We ran PBE on bismuth-II and found that its density of states N(E) averaged over approximately E_F ± 0.4 eV is 0.560 states/eV per atom. We ran AM05 on Co5Pd3Si2Ge2 [Pmm2] and found that its density of states N(E) averaged over approximately E_F ± 0.4 eV is 0.829 states/eV per atom, its spin polarization near E_F is -18.38 % and its largest local spin magnetic moment μ_spin is 0.592 μB. We ran SCAN on trigonal Ga3AlB2N6 [#156] and found that its density of states N(E) averaged over approximately E_F ± 0.4 eV is 0.057 states/eV per atom. We ran PBEsol on LuBa2Cu3O6 [P4/mmm] (-2.4% biaxial strain in the (001) plane) (remark: doubtful: the average over energy may be far from the value at the Fermi level itself, and can even change the other way) and found that its density of states N(E) averaged over approximately E_F ± 0.4 eV is 0.306 states/eV per atom. When cubic NiCr2O4 (nickel chromite) [#227] is calculated with PBE, the density of states N(E) averaged over approximately E_F ± 0.4 eV is 0.509 states/eV per atom, the spin polarization near E_F is 99.72 % and the largest local spin magnetic moment μ_spin is 2.313 μB. In the lab, NiCr2O4 (Fddd) shows an ordered moment of 1.83 μB (for Ni, 2 K, neutron powder diffraction). When Au2Ag3In5Ga2 [Cm] is calculated with r2SCAN, the density of states N(E) averaged over approximately E_F ± 0.4 eV is 0.302 states/eV per atom. When monoclinic Si11C [#6] (+1% biaxial strain in the (001) plane, other dimensions held) is calculated with r2SCAN, the density of states N(E) averaged over approximately E_F ± 0.4 eV is 0.042 states/eV per atom, the elastic strain energy is 2.802 meV per atom and the mean in-plane stress σ_∥ (positive = tensile) is 2.443 GPa. When orthorhombic Fe2PSe5 [#74] is calculated with r2SCAN (remark: doubtful: the cell isn't fully relaxed), the density of states N(E) averaged over approximately E_F ± 0.4 eV is 0.628 states/eV per atom and the largest local spin magnetic moment μ_spin is 3.493 μB. When trigonal Ni4Au5Sn3 [#156] is calculated with PW91 (remark: doubtful: the average over energy may be far from the value at the Fermi level itself, and can even change the other way), the density of states N(E) averaged over approximately E_F ± 0.4 eV is 0.520 states/eV per atom. When monoclinic BiNbTe4 [#11] is calculated with PBE+D3(BJ), the density of states N(E) averaged over approximately E_F ± 0.4 eV is 0.601 states/eV per atom. When cubic WAl12 [#204] is calculated with PBEsol, the density of states N(E) averaged over approximately E_F ± 0.4 eV is 0.317 states/eV per atom. We ran vdW-DF-cx on Mg2Mn3AlS8 [R-3m] (remark: doubtful) and found that its density of states N(E) averaged over approximately E_F ± 0.4 eV is 0.587 states/eV per atom and its spin polarization near E_F is -68.84 %.